Formula & Symmetry & Case & Theory & Remark & Magnetic moment [μB/atom] & expt. \\
\hline
Gd2Co2Si3Ge3 & C2 & - & PBEsol+U & - & 1.40 & - \\
Cd2VO4 & C2/m & - & HSE12 & - & 0.14 & - \\
Mn10PbSi & C2/m & - & HSE12s & doubtful: it relaxed to a cell whose proportions differ from the given one's by over 8% & 3.72 & - \\
WMn2Pt & P4/mmm & +1.6% uniaxial strain along [110] & WC & - & 0.52 & - \\
B20 manganese silicide & - & +0.75% biaxial strain in the (001) plane & r2SCAN & - & 1.02 & unstrained MnSi (cubic B20, P213): saturation moment per atom 0.2 μB (single crystal, SQUID magnetometry) \\
lithium chromite & Cmcm & - & HSE06 & - & 0.00 & - \\
Pb2FeWO6 & Fm-3m & - & LAK & - & 0.40 & - \\
Hf2V2CN3 & Pmm2 & - & OFR2 & - & 0.18 & - \\